DFT results

With r2SCAN, we obtain for the radium barium uranium oxide Ra2BaUO6 (P2_1/c) a theoretical VBM–CBM gap of 2.39 eV.
With r²SCAN+rVV10, we obtain for double perovskite barium nickel tungstate a V/N of 13.0 Å³ per atom. Experiment gives it a volume of 13.11 Å³/atom (diffraction).